{"formula": "ZrNBr", "sg": "Cmmm, orthorhombic", "case": "under 6 GPa pressure", "xc": "DFT (PBEsol)", "density of states N(E) averaged over approximately E_F ± 0.2 eV [states/eV per atom]": 0.252}
{"formula": "TaSi3C4", "sg": "Pm", "case": "at 3 GPa", "xc": "DFT (PBEsol)", "density of states N(E) averaged over approximately E_F ± 0.2 eV [states/eV per atom]": 0.308}
{"formula": "Fe2CoPt5Ni2", "sg": "P4mm", "case": "+1% biaxial strain in the (100) plane", "xc": "DFT-LDA", "density of states N(E) averaged over approximately E_F ± 0.2 eV [states/eV per atom]": 1.136, "spin polarization near E_F [%]": -46.42, "maximum site-projected spin moment [μB]": 2.931}
{"formula": "AlFe", "sg": "Pm3̄m, cubic", "case": "uniaxial [001] strain of +2%, laterally clamped", "xc": "DFT-LDA", "density of states N(E) averaged over approximately E_F ± 0.2 eV [states/eV per atom]": 1.116, "average band velocity magnitude at E_F [10⁵ m/s]": 3.109, "spin polarization near E_F [%]": -67.76, "maximum site-projected spin moment [μB]": 0.706, "experiment": "unstrained AlFe (Pm-3m): ordered moment 0 μB (for Fe)"}
{"formula": "CuAgSe", "sg": "P4/nmm, tetragonal", "case": "uniaxially strained by +1.5% along [110]", "xc": "LDA (VWN)", "remark": "doubtful", "density of states N(E) averaged over approximately E_F ± 0.2 eV [states/eV per atom]": 0.106}
{"formula": "NiY₂O₄", "sg": "I4/mmm, tetragonal", "xc": "DFT (PBE)", "density of states N(E) averaged over approximately E_F ± 0.2 eV [states/eV per atom]": 0.338, "spin polarization near E_F [%]": -55.46, "maximum site-projected spin moment [μB]": 0.293}
{"formula": "HfN", "sg": "P6₃/mmc, hexagonal", "case": "P63/mmc symmetry prior to optimization", "xc": "DFT (PBEsol)", "density of states N(E) averaged over approximately E_F ± 0.2 eV [states/eV per atom]": 0.238, "average band velocity magnitude at E_F [10⁵ m/s]": 7.359}
{"formula": "Ni", "sg": "Fm-3m", "xc": "DFT (PBE)", "density of states N(E) averaged over approximately E_F ± 0.2 eV [states/eV per atom]": 1.696, "average band velocity magnitude at E_F [10⁵ m/s]": 2.794, "spin polarization near E_F [%]": -79.91, "G_H [GPa]": 94.31, "E_VRH [GPa]": 243.7, "stiffness matrix element C11 [GPa]": 274.1, "experiment": "shear modulus 80 GPa, Young's modulus 207 GPa (fcc, average), C11 251 GPa (cubic, single crystal, 298 K, adiabatic)"}
{"formula": "antifluorite Be₂Si", "case": "+1% equibiaxial strain in (001), other strain components zero", "xc": "RPBE+D3", "density of states N(E) averaged over approximately E_F ± 0.2 eV [states/eV per atom]": 0.137, "E_strained − E_unstrained [meV per atom]": 1.543, "⟨σ_∥⟩ (tension positive) [GPa]": 2.042}
{"formula": "PbCa₂H₆", "sg": "P3̄m1, trigonal", "xc": "DFT (PBE)", "remark": "doubtful", "density of states N(E) averaged over approximately E_F ± 0.2 eV [states/eV per atom]": 0.054}
{"formula": "Ti₂TaZrSi₄", "sg": "Pmmm, orthorhombic", "xc": "DFT (PBEsol)", "density of states N(E) averaged over approximately E_F ± 0.2 eV [states/eV per atom]": 0.576}
{"formula": "B20 NiSi", "case": "+2.4% biaxial strain parallel to (001)", "xc": "rSCAN", "density of states N(E) averaged over approximately E_F ± 0.2 eV [states/eV per atom]": 0.284}
{"formula": "ZnGe₂SnTe₅", "sg": "P3m1, trigonal", "xc": "rSCAN", "density of states N(E) averaged over approximately E_F ± 0.2 eV [states/eV per atom]": 0.470}
{"formula": "Ni₂PtRuSi₄", "sg": "Pm, monoclinic", "case": "uniaxial [100] strain of +3%, laterally clamped", "xc": "DFT (PBE)", "density of states N(E) averaged over approximately E_F ± 0.2 eV [states/eV per atom]": 0.332, "E_strained − E_unstrained [meV per atom]": 10.39, "uniaxial stress (tension positive) [GPa]": 8.313}
{"formula": "TaSi₄C₅", "sg": "Cm, monoclinic", "xc": "DFT (PBEsol)", "density of states N(E) averaged over approximately E_F ± 0.2 eV [states/eV per atom]": 0.320}
{"formula": "NbTiSr₂O₆", "sg": "P4/mmm, tetragonal", "case": "cell parameters taken from Sr₂HfNbO₆", "xc": "DFT (PBEsol)", "density of states N(E) averaged over approximately E_F ± 0.2 eV [states/eV per atom]": 0.229}